Calculated properties

As measured, CaF2 (Fm-3m) has a shear modulus of 41.8 GPa (fluorite, isotropic polycrystal average), a Young's modulus of 111 GPa (polycrystal), a C11 of 164 GPa and a C12 of 44 GPa (single crystal, 298 K, adiabatic). PBEsol gives fluorite calcium fluoride a direction-averaged hole mass mh (harmonic mean) of 1.901 mₑ, a GH of 42.10 GPa, an E_VRH of 108.8 GPa, a c11 of 166.0 GPa and a c12 of 48.18 GPa.
r²SCAN predicts that MoNb2CN2 (#187) has a resistivity ρ at 300 K of 38.6 uOhm cm.